optB88-vdW gives MnFe2ZnN (P4/mmm) a magnetization M of 0.82 μB/atom. DFT-r2SCAN gives AuCMnSc2 (P4/mmm) (remark: not the ground state) a magnetization M of 0.62 μB/atom. DFT-PBEsol gives Mn4ScTi (F-43m) (biaxial ε_∥ = -2%, (111) plane) a magnetization M of 0.24 μB/atom. DFT-PBEsol predicts that MnCoNi4 (Pmm2) has a magnetization M of 1.00 μB/atom. PBEsol+U predicts that AsGd5Sb4 (I4/mmm) has a magnetization M of 3.51 μB/atom. v2-sregTM predicts that Gd3K2RbS6 (C2/m) has a magnetization M of 1.75 μB/atom. DFT (LDA) gives OSe2VY (C2/m) (pressurized to 10 GPa) a magnetization M of 0.38 μB/atom. DFT-PBEsol gives CoCu2O4Pb (P4/mmm) a magnetization M of 0.22 μB/atom. DFT-HSE06 predicts that AuHfMnRh (F-43m) (using the HfMnRuRh cell parameters) has a magnetization M of 1.21 μB/atom. vdW-DF-cx gives Y2MnRe3Al4C2 (Fmmm) a magnetization M of 0.11 μB/atom. PBEsol+SOC gives Na4Ni3Pd3 (Cm) a magnetization M of 0.15 μB/atom. SCAN gives Co3GeAl2 (P4/mmm) a magnetization M of 0.28 μB/atom. LDA (VWN) gives CaFeO3 (calcium ferrate(IV)) (Pm-3m) (using the BaFeO3 cell parameters) a magnetization M of 0.72 μB/atom. LDA+U predicts that Ba3Mn2O8 (barium manganate(V)) (R-3m) has a magnetization M of 0.31 μB/atom. r²SCAN+rVV10+SOC predicts that HfS3SeV (P3m1) has a magnetization M of 0.17 μB/atom. DFT-HSE06 gives MoSi6Zr (P4/mmm) a magnetization M of 0.06 μB/atom. DFT-r2SCAN gives Cr3IrPt2Zr6 (Cmmm) a magnetization M of 0.23 μB/atom. DFT-r2SCAN predicts that Cl2MnO2Sr2 (I4/mmm) (uniaxial strain ε = -0.8% along [001]) has a magnetization M of 0.71 μB/atom. HISS predicts that H2MoSr2 (Fmmm) has a magnetization M of 1.12 μB/atom. DFT-PBEsol gives ScTiCo2 (Cmmm) (remark: doubtful: two programs disagree under PBEsol) a magnetization M of 0.22 μB/atom. DFT-HSE06 predicts that hexagonal CoGeMn (P63/mmc) has a magnetization M of 1.59 μB/atom. Experimentally, it has a saturation moment per atom of 0.9 μB (Ni2In type). AM05+U+SOC gives NiC2N2Se2 (C2/m) a magnetization M of 0.28 μB/atom. DFT-PBEsol gives AlInScTi (I4/mmm) a magnetization M of 0.28 μB/atom. DFT-HSE06 predicts that MgTe4V2 (C2/m) has a magnetization M of 0.57 μB/atom. DFT-PBEsol predicts that As2Ba2MnO2Zn2 (I4/mmm) (biaxial ε_∥ = -0.5%, (001) plane) has a magnetization M of 0.50 μB/atom. r²SCANh gives HfMoO6W (P1) (remark: not the ground state) a magnetization M of 0.22 μB/atom. TASK gives MgNiO2 (Pmmm) (under uniaxial strain of -4.5% in the [001] direction, other dimensions fixed) a magnetization M of 0.00 μB/atom. MGGAC predicts that ilmenite-type MnNiO3 (biaxial ε_∥ = -2%, (0001) plane) has a magnetization M of 0.20 μB/atom. Experimentally, unstrained MnNiO3 (ilmenite, R-3) has a saturation moment per atom of 0.14 μB (approximate, per formula unit). SCAN gives HfVS2Te2 (P-6m2) (on the lattice of HfMoS2Te2) a magnetization M of 0.17 μB/atom. DFT-PBEsol gives Co2GaV (P4/mmm) a magnetization M of 0.49 μB/atom. In experiments on Co2GaV (L2_1 cubic full Heusler, Fm-3m), the saturation moment per atom is 0.4825 μB (0 K, vibrating sample magnetometry). PBEsol+SOC predicts that O3S3V4 (C2) has a magnetization M of 0.80 μB/atom. LDA (VWN) predicts that TiPdNiGa (F-43m) (on the lattice of TiPdNiAl) has a magnetization M of 0.00 μB/atom.